According to r2SCAN meta-GGA, RhAsSe (P2$_1$3) has a Hill shear modulus of 92.30 GPa, an E$_{Hill}$ of 227.8 GPa, an elastic stiffness coefficient c$_{11}$ of 304.9 GPa, an elastic stiffness coefficient c$_{12}$ of 61.87 GPa, an elastic stiffness coefficient c$_{44}$ of 76.70 GPa and a VRH Poisson's ratio of 0.234.

At the DFT (PBEsol) level, Ni2Ge3O8 (C2/m) shows a Hill shear modulus of 74.34 GPa, an E$_{Hill}$ of 192.9 GPa, a maximum local spin moment of 1.556 Bohr magnetons, a VRH Poisson's ratio of 0.298, a longitudinal wave speed c$_L$ in a polycrystal of 6.644 km/s and a v$_t$ (polycrystal) of 3.567 km/s.

According to r2SCAN meta-GGA, CsRbAu2O2 (Immm) has a Hill shear modulus of 11.12 GPa, an E$_{Hill}$ of 29.47 GPa, a RbAuO–CsAuO mixing energy (I4/mmm endmembers as reference) of 6.690 meV atom⁻¹, a VRH Poisson's ratio of 0.325, a longitudinal wave speed c$_L$ in a polycrystal of 2.484 km/s and a v$_t$ (polycrystal) of 1.264 km/s.

At the PET-OMat-S (machine-learned potential) level, Al$_5$AuRu$_4$ (P4/mmm) shows a Hill shear modulus of 87.48 GPa, an E$_{Hill}$ of 224.9 GPa, an elastic stiffness coefficient c$_{11}$ of 275.8 GPa, an elastic stiffness coefficient c$_{12}$ of 134.5 GPa, an elastic stiffness coefficient c$_{13}$ of 117.7 GPa and an elastic stiffness coefficient c$_{33}$ of 279.9 GPa.

According to PET-OMAD-S (machine-learned potential), Zn$_6$HfSc$_2$ (P6/mmm) has a Hill shear modulus of 54.19 GPa, an E$_{Hill}$ of 135.5 GPa, an elastic stiffness coefficient c$_{11}$ of 187.1 GPa, an elastic stiffness coefficient c$_{12}$ of 54.30 GPa, an elastic stiffness coefficient c$_{13}$ of 57.07 GPa and an elastic stiffness coefficient c$_{33}$ of 119.8 GPa.

According to PET-OMAD-S (machine-learned potential), MgAg$_2$SiTe$_4$ (I-42m) has a Hill shear modulus of 15.97 GPa, an E$_{Hill}$ of 42.71 GPa, an elastic stiffness coefficient c$_{11}$ of 60.20 GPa, an elastic stiffness coefficient c$_{12}$ of 42.87 GPa, an elastic stiffness coefficient c$_{13}$ of 33.29 GPa and an elastic stiffness coefficient c$_{33}$ of 55.90 GPa.

According to MACE-MPA-0 (machine-learned potential), Al$_8$Rh$_5$CoMn$_2$ (I4/mmm) has a Hill shear modulus of 93.02 GPa, an E$_{Hill}$ of 231.2 GPa, a Γ-point frequency of the computational cell's topmost phonon branch of 345.1 cm⁻¹, a MnCo$_3$Al$_4$–MnRh$_3$Al$_4$ mixing energy (P4/mmm endmembers as reference) of 9.143 meV atom⁻¹, a VRH Poisson's ratio of 0.243 and a longitudinal wave speed c$_L$ in a polycrystal of 6.215 km/s.

At the SevenNet-l3i5 (machine-learned potential) level, Mo$_2$Cr$_3$V$_4$ (Cm) shows a Hill shear modulus of 46.59 GPa, an E$_{Hill}$ of 130.4 GPa, a Γ-point frequency of the computational cell's topmost phonon branch of 266.4 cm⁻¹, a V$_4$Mo$_5$–V$_4$Cr$_5$ mixing energy (C2/m endmembers as reference) of 23.34 meV atom⁻¹, a VRH Poisson's ratio of 0.400 and a longitudinal wave speed c$_L$ in a polycrystal of 6.021 km/s.

According to MACE-MPA-0 (machine-learned potential), ZnCoZr (P$\bar{6}$2m) has a Hill shear modulus of 43.29 GPa, an E$_{Hill}$ of 116.8 GPa, an elastic stiffness coefficient c$_{11}$ of 173.7 GPa, an elastic stiffness coefficient c$_{12}$ of 96.87 GPa, an elastic stiffness coefficient c$_{13}$ of 113.6 GPa and an elastic stiffness coefficient c$_{33}$ of 167.9 GPa.

According to PET-OMAD-S (machine-learned potential), Al$_7$La$_6$ (R$\bar{3}$m) has a Hill shear modulus of 21.62 GPa, an E$_{Hill}$ of 56.87 GPa, an elastic stiffness coefficient c$_{11}$ of 83.24 GPa, an elastic stiffness coefficient c$_{12}$ of 34.72 GPa, an elastic stiffness coefficient c$_{13}$ of 32.81 GPa and an elastic stiffness coefficient c$_{33}$ of 95.63 GPa.

At the DFT (PBEsol) level, HgAg$_2$GeS$_3$Se (Cm) shows a Hill shear modulus of 16.46 GPa, an E$_{Hill}$ of 45.11 GPa, a VRH Poisson's ratio of 0.370, a longitudinal wave speed c$_L$ in a polycrystal of 3.667 km/s, a v$_t$ (polycrystal) of 1.663 km/s and a Debye temperature Θ$_D$ from the average sound velocity of 195.8 K.

At the PET-MAD-S 1.6 (machine-learned potential) level, CsBrF (I4/mmm) shows a Hill shear modulus of 7.66 GPa, an E$_{Hill}$ of 20.43 GPa, a VRH Poisson's ratio of 0.333, a longitudinal wave speed c$_L$ in a polycrystal of 2.719 km/s, a v$_t$ (polycrystal) of 1.361 km/s and a Debye temperature Θ$_D$ from the average sound velocity of 144.7 K.

At the PET-MAD-S 1.6 (machine-learned potential) level, In$_2$PdSc (C2/m) shows a Hill shear modulus of 25.97 GPa, an E$_{Hill}$ of 69.46 GPa, a VRH Poisson's ratio of 0.337, a longitudinal wave speed c$_L$ in a polycrystal of 3.673 km/s, a v$_t$ (polycrystal) of 1.819 km/s and a Debye temperature Θ$_D$ from the average sound velocity of 223.4 K.

At the MACE-MPA-0 (machine-learned potential) level, Cu$_7$Co$_7$Ru$_2$ (P3m1) shows a Hill shear modulus of 72.07 GPa, an E$_{Hill}$ of 188.8 GPa, an elastic stiffness coefficient c$_{11}$ of 289.7 GPa, an elastic stiffness coefficient c$_{12}$ of 144.9 GPa, an elastic stiffness coefficient c$_{13}$ of 83.25 GPa and an elastic stiffness coefficient c$_{33}$ of 290.5 GPa.

At the DFT (PBEsol) level, AlGa$_5$N$_5$As (P3) shows a Hill shear modulus of 87.95 GPa, an E$_{Hill}$ of 222.4 GPa, an elastic stiffness coefficient c$_{11}$ of 281.7 GPa and an elastic stiffness coefficient c$_{12}$ of 103.4 GPa.

At the MACE-MPA-0 (machine-learned potential) level, Mg7Pd2Ag (P3m1) shows a Hill shear modulus of 19.04 GPa, an E$_{Hill}$ of 50.29 GPa, an elastic stiffness coefficient c$_{11}$ of 77.80 GPa, an elastic stiffness coefficient c$_{12}$ of 43.84 GPa, an elastic stiffness coefficient c$_{13}$ of 27.21 GPa and an elastic stiffness coefficient c$_{33}$ of 72.12 GPa.

According to PET-OMat-S (machine-learned potential), Nb$_2$Ti$_2$C$_3$ (C2/m) has a Hill shear modulus of 126.2 GPa, an E$_{Hill}$ of 315.9 GPa, a VRH Poisson's ratio of 0.252, a longitudinal wave speed c$_L$ in a polycrystal of 7.833 km/s, a v$_t$ (polycrystal) of 4.510 km/s and a Debye temperature Θ$_D$ from the average sound velocity of 648.7 K.

At the PET-OMAD-S (machine-learned potential) level, Ca2Pd2In (C2/c) shows a Hill shear modulus of 24.75 GPa, an E$_{Hill}$ of 65.67 GPa, a VRH Poisson's ratio of 0.327, a longitudinal wave speed c$_L$ in a polycrystal of 3.982 km/s, a v$_t$ (polycrystal) of 2.020 km/s and a Debye temperature Θ$_D$ from the average sound velocity of 239.4 K.

According to MACE-MPA-0 (machine-learned potential), SnInAu$_4$Sb$_2$ (I4/mmm) has a Hill shear modulus of 11.99 GPa, an E$_{Hill}$ of 33.84 GPa, an elastic stiffness coefficient c$_{11}$ of 121.6 GPa, an elastic stiffness coefficient c$_{12}$ of 34.02 GPa, an elastic stiffness coefficient c$_{13}$ of 34.95 GPa and an elastic stiffness coefficient c$_{33}$ of 123.2 GPa.

According to EAM (force field), Cu$_3$Fe$_2$Ni$_3$ (Cmmm) has a Hill shear modulus of 58.67 GPa, an E$_{Hill}$ of 153.1 GPa, a Γ-point frequency of the computational cell's topmost phonon branch of 293.2 cm⁻¹, a VRH Poisson's ratio of 0.305, a longitudinal wave speed c$_L$ in a polycrystal of 4.927 km/s and a v$_t$ (polycrystal) of 2.610 km/s.

According to PET-MAD-S 1.6 (machine-learned potential), SnAu$_2$SrS$_4$ (I222) has a Hill shear modulus of 5.88 GPa, an E$_{Hill}$ of 16.47 GPa, a Γ-point frequency of the computational cell's topmost phonon branch of 334.6 cm⁻¹, a VRH Poisson's ratio of 0.401, a longitudinal wave speed c$_L$ in a polycrystal of 2.450 km/s and a v$_t$ (polycrystal) of 0.997 km/s.

At the MACE-MPA-0 (machine-learned potential) level, MnCoSi2 (C2/m) shows a Hill shear modulus of 93.81 GPa, an E$_{Hill}$ of 250.9 GPa, an elastic stiffness coefficient c$_{11}$ of 390.8 GPa, an elastic stiffness coefficient c$_{12}$ of 160.2 GPa, an elastic stiffness coefficient c$_{13}$ of 219.1 GPa and an elastic stiffness coefficient c$_{33}$ of 331.1 GPa.

At the MACE-MPA-0 (machine-learned potential) level, Al2BiSbO8 (Cmmm) shows a Hill shear modulus of 101.7 GPa, an E$_{Hill}$ of 258.5 GPa, a VRH Poisson's ratio of 0.271, a longitudinal wave speed c$_L$ in a polycrystal of 7.125 km/s, a v$_t$ (polycrystal) of 3.994 km/s and a Debye temperature Θ$_D$ from the average sound velocity of 592.8 K.

At the EAM (force field) level, AlAgCo$_2$ (P$\bar{6}$m2) shows a Hill shear modulus of 45.97 GPa, an E$_{Hill}$ of 123.0 GPa, an elastic stiffness coefficient c$_{11}$ of 199.4 GPa, an elastic stiffness coefficient c$_{12}$ of 108.2 GPa, an elastic stiffness coefficient c$_{13}$ of 82.11 GPa and an elastic stiffness coefficient c$_{33}$ of 199.9 GPa.

At the SevenNet-0 (machine-learned potential) level, Mg2FeTaO6 (R3) (remark: not the ground state) shows a Hill shear modulus of 71.02 GPa, an E$_{Hill}$ of 184.7 GPa, an elastic stiffness coefficient c$_{11}$ of 263.3 GPa, an elastic stiffness coefficient c$_{12}$ of 117.0 GPa, an elastic stiffness coefficient c$_{13}$ of 96.48 GPa and an elastic stiffness coefficient c$_{33}$ of 244.3 GPa.

According to DFT (PBEsol), SrTe (P6$_3$/mmc) has a Hill shear modulus of 20.39 GPa, an E$_{Hill}$ of 51.30 GPa, an elastic stiffness coefficient c$_{11}$ of 55.21 GPa, an elastic stiffness coefficient c$_{12}$ of 25.55 GPa, an elastic stiffness coefficient c$_{13}$ of 20.78 GPa and an elastic stiffness coefficient c$_{33}$ of 75.11 GPa.

According to EAM (force field), Ni4CuAuAl10 (C2) has a Hill shear modulus of 36.64 GPa, an E$_{Hill}$ of 97.69 GPa, a Γ-point frequency of the computational cell's topmost phonon branch of 316.1 cm⁻¹, a Ni$_2$CuAl$_5$–Ni$_2$AuAl$_5$ mixing energy (P2 endmembers as reference) of -0.427 meV atom⁻¹, a VRH Poisson's ratio of 0.333 and a longitudinal wave speed c$_L$ in a polycrystal of 5.288 km/s.

At the SevenNet-l3i5 (machine-learned potential) level, PdRbCsH$_4$ (P$\bar{4}$n2) shows a Hill shear modulus of 3.76 GPa, an E$_{Hill}$ of 10.11 GPa, a Γ-point frequency of the computational cell's topmost phonon branch of 1933 cm⁻¹, a Cs$_2$PdH$_4$–Rb$_2$PdH$_4$ mixing energy (P42/mnm endmembers as reference) of 5.983 meV atom⁻¹, a VRH Poisson's ratio of 0.344 and a longitudinal wave speed c$_L$ in a polycrystal of 2.199 km/s.

According to DFT (PBEsol), Y$_2$SrO$_4$ (Cmcm) has a Hill shear modulus of 61.88 GPa, an E$_{Hill}$ of 159.8 GPa, a VRH Poisson's ratio of 0.292, a longitudinal wave speed c$_L$ in a polycrystal of 6.267 km/s, a v$_t$ (polycrystal) of 3.399 km/s and a Debye temperature Θ$_D$ from the average sound velocity of 462.1 K. When Y2SrO4 (Pnma) is measured, the shear modulus is 64 GPa (polycrystal, 99% dense, ultrasonic pulse-echo), the Young's modulus is 162 GPa (polycrystal, 298 K, 98.8% dense, ultrasonic pulse-echo), the longitudinal speed of sound is 6.175 km/s (polycrystal, 99% dense, ultrasonic pulse-echo), the transverse speed of sound is 3.479 km/s (polycrystal, 99% dense, ultrasonic pulse-echo) and the Debye temperature is 471 K (ceramic, from elastic constants, ultrasonic pulse-echo).

According to MACE-MPA-0 (machine-learned potential), Co3Cu5 (R-3m) has a Hill shear modulus of 64.87 GPa, an E$_{Hill}$ of 170.7 GPa, an elastic stiffness coefficient c$_{11}$ of 285.8 GPa, an elastic stiffness coefficient c$_{12}$ of 125.9 GPa, an elastic stiffness coefficient c$_{13}$ of 76.96 GPa and an elastic stiffness coefficient c$_{33}$ of 266.7 GPa.

At the SG4 level, InCs$_2$Br$_3$Cl$_2$ (Cm) shows a Hill shear modulus of 2.54 GPa, an E$_{Hill}$ of 6.67 GPa, a Γ-point frequency of the computational cell's topmost phonon branch of 300.8 cm⁻¹, a Cs$_2$InCl$_5$–Cs$_2$InBr$_5$ mixing energy (I4mm endmembers as reference) of 2.107 meV atom⁻¹, a VRH Poisson's ratio of 0.311 and a longitudinal wave speed c$_L$ in a polycrystal of 1.609 km/s.

According to MACE-MPA-0 (machine-learned potential), Ni2CoRu3Si4 (P2/m) has a Hill shear modulus of 73.31 GPa, an E$_{Hill}$ of 198.1 GPa, a Γ-point frequency of the computational cell's topmost phonon branch of 367.1 cm⁻¹, a VRH Poisson's ratio of 0.351, a longitudinal wave speed c$_L$ in a polycrystal of 6.548 km/s and a v$_t$ (polycrystal) of 3.134 km/s.